Rb7Au5O2 (Immm): theory against experiment

Volume
- expt.: 31.26 Å³/atom (diffraction)
- expt.: 31.53 Å³/atom (diffraction)
- calculated, r2SCAN meta-GGA: 31.35 Å³/atom
- calculated, DFT (PBE): 33.49 Å³/atom